Calculated properties

We ran PBEsol on Zn<sub>4</sub>SeS<sub>2</sub>Te (I-4) (biaxial ε<sub>∥</sub> = -1%, (100) plane) (remark: without LO-TO splitting) and found that its highest optical phonon frequency at Γ is 312 cm⁻¹.

When YNi<sub>3</sub>Cu<sub>2</sub> (P6/mmm) is calculated with vdW-DF3-opt2 (remark: without LO-TO splitting), the highest optical phonon frequency at Γ is 316 cm⁻¹.

When SrAg2PbS4 (I-42m) (+0.75% uniaxial strain along [100]) is calculated with PET-MAD-S 1.6 (machine-learned potential) (remark: without LO-TO splitting), the highest optical phonon frequency at Γ is 313 cm⁻¹.

We ran CHGNet 0.3.0 (machine-learned potential) on NaAgAl<sub>2</sub>S<sub>4</sub> (I-4) (biaxial ε<sub>∥</sub> = +2%, (001) plane) (remark: without LO-TO splitting) and found that its highest optical phonon frequency at Γ is 343 cm⁻¹.

When Ta3Mo5 (Im-3m) is calculated with r²SCAN (remark: without LO-TO splitting), the highest optical phonon frequency at Γ is 248 cm⁻¹.

When LaAuZn<sub>2</sub>Sn (I4mm) is calculated with PBEsol (remark: without LO-TO splitting), the highest optical phonon frequency at Γ is 186 cm⁻¹.

We ran r²SCAN on Mo<sub>6</sub>Mn<sub>4</sub>CoPd (I4/mmm) (remark: doubtful: a missing or small moment may come from starting with too little spin, or none; without LO-TO splitting) and found that its highest optical phonon frequency at Γ is 348 cm⁻¹.

We ran r²SCAN on CoPdNi<sub>4</sub> (Cmmm) (remark: without LO-TO splitting) and found that its highest optical phonon frequency at Γ is 275 cm⁻¹.

When Ag<sub>2</sub>CdGeS<sub>4</sub> (I-42m) is calculated with PBEsol (remark: without LO-TO splitting), the highest optical phonon frequency at Γ is 364 cm⁻¹.

We ran r²SCAN on LaCuS<sub>2</sub> (P3m1) (remark: without LO-TO splitting) and found that its highest optical phonon frequency at Γ is 321 cm⁻¹.

We ran rigid-ion Morse (force field) on rutile SnO<sub>2</sub> (-1% strain applied along the [001] axis) (remark: without LO-TO splitting) and found that its highest optical phonon frequency at Γ is 860 cm⁻¹. In the lab, unstrained SnO2 (rutile, P42/mnm) shows a highest zone-centre phonon of 779.2 cm⁻¹ (powder, Raman).

We ran HSE06 on Cd<sub>4</sub>SSe<sub>3</sub> (Pm) (remark: without LO-TO splitting) and found that its highest optical phonon frequency at Γ is 260 cm⁻¹.

When NbCoMo4 (Cmm2) (+2.4% biaxial strain in the (001) plane) is calculated with PBEsol (remark: without LO-TO splitting), the highest optical phonon frequency at Γ is 272 cm⁻¹.

We ran PBEsol on Cu2InGaSe4 (I-4) (-1% uniaxial strain along [110]) (remark: without LO-TO splitting) and found that its highest optical phonon frequency at Γ is 233 cm⁻¹.

When Ba<sub>3</sub>SrNb<sub>2</sub>O<sub>9</sub> (P-3m1) is calculated with r²SCAN (remark: without LO-TO splitting), the highest optical phonon frequency at Γ is 830 cm⁻¹.

When In<sub>3</sub>Ga<sub>2</sub>AsSb<sub>4</sub> (R3m) (-0.75% strain applied along the [0001] axis) is calculated with PBEsol (remark: without LO-TO splitting), the highest optical phonon frequency at Γ is 237 cm⁻¹.

When CdZn<sub>4</sub>Se<sub>5</sub> (R3m) (biaxial ε<sub>∥</sub> = -2.25%, (0001) plane) is calculated with r²SCAN (remark: without LO-TO splitting), the highest optical phonon frequency at Γ is 247 cm⁻¹.

We ran rVV10 on TiPt2Se4Te2 (P-3m1) (+2% uniaxial strain along [11-20]) (remark: without LO-TO splitting) and found that its highest optical phonon frequency at Γ is 243 cm⁻¹.

We ran PET-MAD-S 1.6 (machine-learned potential) on Ti<sub>4</sub>Si<sub>3</sub>Pt (Cmmm) (remark: without LO-TO splitting) and found that its highest optical phonon frequency at Γ is 370 cm⁻¹.

We ran PET-MAD-S 1.6+D3(BJ) (machine-learned potential) on Al2PAs (R3m) (remark: without LO-TO splitting) and found that its highest optical phonon frequency at Γ is 421 cm⁻¹.

We ran MACE-MPA-0 (machine-learned potential) on MgHg<sub>4</sub>STe<sub>4</sub> (I-4m2) (remark: without LO-TO splitting) and found that its highest optical phonon frequency at Γ is 239 cm⁻¹.

We ran r²SCAN on WNb2CN2 (Amm2, No. 38) (sheared by +3% between the [010] and [001] axes) (remark: without LO-TO splitting) and found that its highest optical phonon frequency at Γ is 636 cm⁻¹.

When 1T-TaTe<sub>2</sub> (P-3m1) is calculated with vdW-DF-cx (remark: without LO-TO splitting), the highest optical phonon frequency at Γ is 217 cm⁻¹.

We ran PET-OMat-S (machine-learned potential) on Sc<sub>2</sub>RuPt (P4/mmm) (remark: without LO-TO splitting) and found that its highest optical phonon frequency at Γ is 312 cm⁻¹.